First-principles data

Q: What does HSE06 hybrid DFT give for SnCs₂Br₄Cl₂ [I4/mmm] (constrained to the Rb₂SnBr₄Cl₂ lattice)?
A: The calculated minimum direct band gap is 2.496 eV.

Q: What does GGA-PBEsol give for TaW₃GeSi₇ [Imm2]?
A: The mean atomic volume is 13.8 Å³/atom.

Task: estimate the GGA-PBEsol result for SnBaS₂ [P2₁/c] (uniaxial [010] strain of +2%, laterally clamped) (remark: without LO-TO splitting).
Answer: highest-frequency Γ mode without LO–TO splitting 274 cm⁻¹

Q: What does MACE-MPA-0 (machine-learned potential) give for ordered Mg₀.₅Zn₀.₅Se [P3m1] (uniaxial strain ε = +1% along [11̄00])?
A: The lowest zone-center optical phonon frequency (negative if imaginary) is 51.56 cm⁻¹.

Task: estimate the GGA-PBE result for In₃FeLu₂ [P6₃/mmc].
Answer: a-axis length 9.504 angstrom and lattice parameter c 7.117 angstrom

Q: What does rev-vdW-DF2 give for GeF2 [P212121]?
A: The a-axis length is 4.569 angstrom, the lattice parameter b is 5.193 angstrom, the lattice parameter c is 7.959 angstrom, the calculated density is 3.891 g cm⁻³, the average nearest-neighbor distance is 1.908 angstrom and the smallest separation between any germanium atom and another atom is 1.901 angstrom.
In the lab, it shows a = 4.682, b = 5.158, c = 8.312 Å (diffraction, on the paper's own axes) and a density of 3.64 g/cm³ (orthorhombic, 298 K).

Task: estimate the r2SCAN meta-GGA result for LiBiO₃ (lithium bismuthate) [R3̄c] (7.5 GPa).
Answer: electron effective mass m* 0.56 m0

Task: estimate the GGA-PBE result for MgZn5Se6 [Pmm2] (remark: doubtful: the cell isn't fully relaxed).
Answer: hole eff. mass (directional harmonic avg.) 0.246 m0

Q: What does WC give for a sheet of PtS2?
A: The conduction band minimum below the vacuum level is 4.69 eV.

Q: What does GGA-PBEsol give for TaLaMg₂O₆ [R3̄] (ε_biax = -2% in the (0001) plane)?
A: The mean atomic volume is 12.4 Å³/atom.

Q: What does HSE06@PBE give for ordered W₀.₅Mo₀.₅Te₂ [P6̄m2] (4 GPa)?
A: The calculated energy band gap is 0.86 eV.

Q: What does GGA-PBEsol give for MoTaV₂S₈ [P6̄m2] (ε_biax = +0.75% in the (0001) plane)?
A: The density of electronic states g(E) within roughly 0.4 eV on either side of the Fermi level is 0.417 states/eV per atom, the spin polarization ratio near the Fermi energy is -17.43 % and the max. atomic spin moment ms is 0.955 Bohr magnetons.

Q: What does DFT-LDA give for AlSb [F-43m]?
A: The E_f is -0.20 eV/atom.
As measured, it has a formation enthalpy of -50.4 kJ/mol (zincblende, 298.15 K).

Q: What does vdW-DF-C09 give for SnTiS₄ [P3m1]?
A: The hole eff. mass (directional harmonic avg.) is 0.724 m0.

Task: estimate the GGA-PBE result for YCd4SbO4 [P4/mmm] (at 5 GPa).
Answer: a-axis length 4.674 angstrom, lattice parameter c 7.968 angstrom, calculated density 6.910 g cm⁻³, average nearest-neighbor distance 2.311 angstrom, distance from antimony to the closest atom in its first coordination shell 2.904 angstrom and d_max from Sb to its first coordination shell 2.904 angstrom

Task: estimate the GGA-PBE result for Ru2CoNiPt4 [R-3m] (on the lattice of Ru2CoNiAl4).
Answer: density of electronic states g(E) within roughly 0.2 eV on either side of the Fermi level 1.333 states/eV per atom, spin polarization ratio near the Fermi energy -6.27 % and max. atomic spin moment ms 1.372 Bohr magnetons

Task: estimate the rev-vdW-DF2 result for ordered GeS₀.₂₅Se₀.₇₅ [P1̄].
Answer: electron effective mass m* 0.24 m0

Q: What does DFT-LDA give for WTa [Cmmm]?
A: The mean atomic volume is 16.2 Å³/atom.

Q: What does GGA-PBEsol give for Al2PAs [P-4m2] (+2% uniaxial strain along [110])?
A: The lowest zone-center optical phonon frequency (negative if imaginary) is 84.43 cm⁻¹.

Task: estimate the DFT-LDA result for CuSe (copper monoselenide) [P4/nmm] (remark: doubtful: it includes the strain energy of another functional's geometry).
Answer: ΔE relative to P63/mmc 10.95 meV per atom

Q: What does GGA-PBEsol give for In2GeSiO7 [Cm] (-2% uniaxial strain along [010])?
A: The a-axis length is 6.643 angstrom, the lattice parameter b is 8.595 angstrom, the lattice parameter c is 4.879 angstrom, the calculated density is 5.385 g cm⁻³, the average nearest-neighbor distance is 1.761 angstrom and the distance from silicon to the closest atom in its first coordination shell is 1.615 angstrom.

Q: What does GGA-PBEsol give for ordered MgSn₀.₅Si₀.₅O₃ [Cc]?
A: The E_f is -2.44 eV/atom.

Q: What does GGA-PBE give for MnP-type palladium monogermanide [Pnma]?
A: The density of electronic states g(E) within roughly 0.2 eV on either side of the Fermi level is 0.278 states/eV per atom.

Task: estimate the HSE06@PBE result for Nb₂TaK₃O₉ [P4mm] (uniaxial strain ε = +1% along [110]).
Answer: calculated energy band gap 3.42 eV